Calculated properties

compound & symmetry & case & theory & volume [Å³/atom] & experimental value \\
\hline
FeVMoO7 & Pm & - & PBE & 33.4 & FeVMoO7 (P-1): volume 14.30 Å³/atom (153 K, diffraction) \\
Cl$_6$CuMnW & No. 143 & - & r²SCAN+U & 23.8 & - \\
As$_7$K$_3$ & No. 173 & - & r²SCAN+rVV10 & 33.2 & - \\
NaNiO2 & Pna21 & - & r²SCAN+U & 13.0 & NaNiO2 (C2/m): volume 9.98 Å³/atom (diffraction) \\
F$_5$NTh$_2$ & No. 141 & - & r²SCAN+rVV10 & 14.2 & - \\
AgO$_3$V & No. 155 & - & PBE & 29.8 & AgO3V (C2/c): volume 14.08 Å³/atom (diffraction) \\
FeO(OH) & P21/c & - & r²SCAN+U & 8.3 & FeO(OH) (Cmc21): volume 9.32 Å³/atom (diffraction) \\
Mn$_2$O$_3$ & No. 9 & - & r²SCAN+U & 10.4 & Mn2O3 (Ia-3): volume 10.45 Å³/atom (diffraction) \\
CrF$_6$K$_2$Mn & No. 139 & - & r²SCAN & 14.5 & - \\
K$_3$S$_4$Ti & No. 143 & - & r²SCAN+rVV10 & 28.5 & - \\
Cl$_9$Fe$_2$Li$_7$O$_2$ & No. 71 & - & r²SCAN+U+rVV10 & 16.5 & - \\
AlHO$_2$ & No. 31 & - & r²SCAN & 7.0 & volume 7.05 Å³/atom (diffraction) \\
Ba$_2$Hf$_3$O$_8$ & No. 12 & - & r²SCANh & 16.4 & - \\
La$_4$Ni$_3$O$_{12}$ & No. 148 & no spin & r²SCAN+U & 11.3 & - \\
F$_4$KTl & No. 174 & - & r²SCAN & 13.6 & - \\
Ga$_2$PtRuY$_2$ & No. 31 & - & PBE & 19.5 & - \\
LaMnO$_6$SrW & No. 82 & - & r²SCAN+U & 13.2 & - \\
B$_2$MgO$_4$ & No. 5 & - & r²SCAN & 9.6 & - \\
CsAcRu2O7 & P4/mmm & - & r²SCAN & 15.0 & - \\
B$_4$IrTa$_3$ & No. 47 & - & PBE & 11.0 & - \\
Mn3Pd2F10 & P21/c & - & r²SCAN+U & 13.5 & - \\
Y2OS2 & P21/c & - & PBE & 19.5 & volume 19.20 Å³/atom (293 K, diffraction) \\
MgNaP & No. 129 & - & r²SCAN & 21.3 & - \\
Li2CoGe & F-43m & - & r²SCAN & 12.8 & - \\